Q: What does B1WC give for MgZn2O3 (space group I4/mmm) (+0.8% biaxial strain in the (001) plane)?
A: The calculated Eg^dir is 4.090 eV.
In the lab, MgZn2O3 (alloy, P63mc) shows a band gap of 3.99 eV (film, optical transmission).

Q: What does GGA-PBEsol give for Pt2Ti2GeSi (space group R3m)?
A: The calculated Eg^dir is 1.178 eV.

Task: estimate the r2SCAN+SOC result for AlLuGa2S6 (space group R3).
Answer: calculated Eg^dir 1.613 eV

Task: estimate the HSE result for PdF4 (space group Fdd2) ((001) plane strained biaxially by +2.4%, remaining dimensions unchanged).
Answer: calculated Eg^dir 2.929 eV

Q: What does N12-SX give for MgCdZnTe3 (space group P63mc)?
A: The calculated Eg^dir is 1.894 eV.

Q: What does SCAN0 give for HgSe (space group P3221)?
A: The calculated Eg^dir is 2.950 eV.
In the lab, HgSe (F-43m) shows a band gap of 0.0 eV (zero-gap material).

Task: estimate the DD-RSH-CAM result for HgMgO2 (space group R-3m) (+2% strain applied along the [1-100] axis).
Answer: calculated Eg^dir 4.639 eV

Task: estimate the GGA-PBEsol result for ZrSiO4 (space group I4_1/amd).
Answer: calculated Eg^dir 4.949 eV

Q: What does r2SCAN+D3(BJ) give for Al4GaP5 (space group R3m) (keeping the GaAl4As5 lattice)?
A: The calculated Eg^dir is 2.111 eV.

Task: estimate the RS-DDH result for SnAlKO4 (space group I-4).
Answer: calculated Eg^dir 6.784 eV

Q: What does revPBE0 give for SnGeSiO6 (space group P312)?
A: The calculated Eg^dir is 5.003 eV.

Task: estimate the GGA-PBEsol result for ZnBaO2 (space group P3_121).
Answer: calculated Eg^dir 2.444 eV

Q: What does B3LYP give for monoclinic Cu2SiS3 (+1.5% isotropic strain within the (001) plane)?
A: The calculated Eg^dir is 2.792 eV.
When unstrained Cu2SiS3 (Cc) is measured, the band gap is 2.56 eV (powder).

Task: estimate the HSE result for Ga2Cu2STe3 (space group C2) (under +5.4% shear between [100] and [010]).
Answer: calculated Eg^dir 1.331 eV, total energy per atom referenced to zero strain 9.229 meV per atom and shear stress 2.168 GPa

Task: estimate the HSE result for TaScO4 (space group P2_1/c).
Answer: calculated Eg^dir 4.135 eV

Q: What does M06-SX give for PdO2 (space group P6_3mc) ((0001) plane strained biaxially by +1.5%, remaining dimensions unchanged)?
A: The calculated Eg^dir is 3.380 eV.

Task: estimate the HSE06+D3 result for Al2SeSCl2 (space group P-1).
Answer: calculated Eg^dir 4.828 eV

Task: estimate the HSE result for Ag2B2SeTe3 (space group C2) (-1.5% isotropic strain within the (001) plane).
Answer: calculated Eg^dir 1.675 eV

Q: What does optB86b-vdW give for SnCdO3 (space group R-3c)?
A: The calculated Eg^dir is 0.919 eV.
In the lab, SnCdO3 (Pnma) shows a band gap of 3.0 eV (powder).

Task: estimate the HSE result for Ta2BiInO8 (space group P-1).
Answer: calculated Eg^dir 4.490 eV

Q: What does evGW0@r2SCAN give for Nb2YLaO8 (space group I-4)?
A: The calculated Eg^dir is 6.276 eV.

Q: What does N12 give for TiCaF6 (space group Fm-3m) (+2% [110] uniaxial strain, lateral dimensions fixed)?
A: The calculated Eg^dir is 4.571 eV.

Q: What does PBEsol+D3(BJ) give for Ga2S2Se (space group Cc)?
A: The calculated Eg^dir is 1.724 eV.

Q: What does MS-PBEl give for Be2Cd2STe3 (space group Pmm2) (on the lattice of Be2Hg2STe3)?
A: The calculated Eg^dir is 1.387 eV.

Q: What does HSE give for Zn3SnTe4 (space group P-43m) (remark: doubtful)?
A: The calculated Eg^dir is 1.329 eV.

Q: What does HSE give for In2B3As4Sb (space group Cm)?
A: The calculated Eg^dir is 0.821 eV.

Task: estimate the HSE result for K5ClI4 (space group Immm).
Answer: calculated Eg^dir 4.896 eV

Q: What does HSE give for CsRbAu2Br2F4 (space group Cm)?
A: The calculated Eg^dir is 2.344 eV.

Task: estimate the HSE result for MgSr4Se5 (space group R-3m) (keeping the Ca4MgSe5 lattice).
Answer: calculated Eg^dir 3.429 eV

Q: What does DD-RSH-CAM give for NaRbS (space group F-43m)?
A: The calculated Eg^dir is 4.355 eV.

Task: estimate the M11 result for LaYCu2S4 (space group P-3m1) (+0.75% biaxial strain in the (11-20) plane).
Answer: calculated Eg^dir 8.211 eV

Q: What does HSE give for AgTlTe (space group Cmcm)?
A: The calculated Eg^dir is 0.983 eV.